C3H14F2N2O13S2U2 (P21): calculated and measured properties

### Volume
| source | value | notes |
|---|---|---|
| r2SCAN+rVV10 | 10.18 Å³/atom | calculated |
| experiment | 10.41 Å³/atom | 150 K, diffraction |